Simulation summary

DFT (r2SCAN) run on fluorite-type Ga2Au finished: shear modulus = 19 GPa, Young's modulus = 54 GPa
diffusion Monte Carlo on cohesion (with LDA's fixed nodes) run on monoclinic arsenic telluride finished: cohesive energy by diffusion Monte Carlo = 2.592 eV per atom; vs expt.: cohesive energy 2.64 eV per atom (heats of formation)
DFT (r2SCAN) run on Ga5Co2Nd (Immm) finished: shear modulus = 48 GPa, Young's modulus = 125 GPa
DFT (r2SCAN) run on AgNi4Sc (F-43m) finished: bulk modulus = 166 GPa
DFT (r2SCAN) run on MnNi4 (I4/m) finished: net moment = 1.29 μB/atom; vs expt.: Ni0.8Mn0.2 (alloy): saturation moment per atom 0.43 μB (96 K, at elevated temperature, not extrapolated to 0 K, magnetization)
the RPA on the volume (on PBEsol's orbitals) run on Na10O3Cl4 (I4/mmm) finished: volume by the RPA = 18.76 Å³ per atom
hybrid DFT (HSE06) run on CuLiTe (P4/nmm) finished: calculated band gap = 2.27 eV
DFT (r2SCAN) run on Ni14FeTi (P4/mmm) finished: energy of formation = -0.11 eV/atom
DFT (r2SCAN) run on iron tetraboride (Pnnm) finished: shear modulus = 206 GPa, Young's modulus = 498 GPa
hybrid DFT (HSE06) run on NiTa2O6 (P42/mnm) finished: largest atomic moment = 1.73 μB, magnetisation = 0.00 T, lead of parallel spins over the best other order = -3 meV per magnetic atom; vs expt.: ordered moment 1.6 μB (for Ni, 1.5 K, neutron powder diffraction)
DFT (r2SCAN) run on Dy6Mn23 (Fm-3m) (remark: 4f moments left out) finished: net moment = 1.20 μB/atom; vs expt.: saturation moment per atom 1.78 μB
BEEF-vdW, on RPBE's structures run on Pd3SrP2 (C2/m), (0 0 1)-oriented surface finished: adsorption energy of H by BEEF-vdW = -0.15 eV
DFT (r2SCAN) run on TiGeSi (Cmcm) finished: shear modulus = 95 GPa, Young's modulus = 227 GPa
DFT (r2SCAN) run on FeCuO3 (R-3), (2-1-13)-oriented surface finished: surface energy = 1.08 J/m2
r2SCAN+rVV10 run on HP-bismuth oxide finished: calculated band gap = 2.04 eV; vs expt.: Bi2O3 (phase not stated): band gap 2.8 eV (n-type)
DFT (r2SCAN) run on CaAsP2 (P-1), (1 -1 0)-oriented surface finished: surface energy = 0.59 J/m2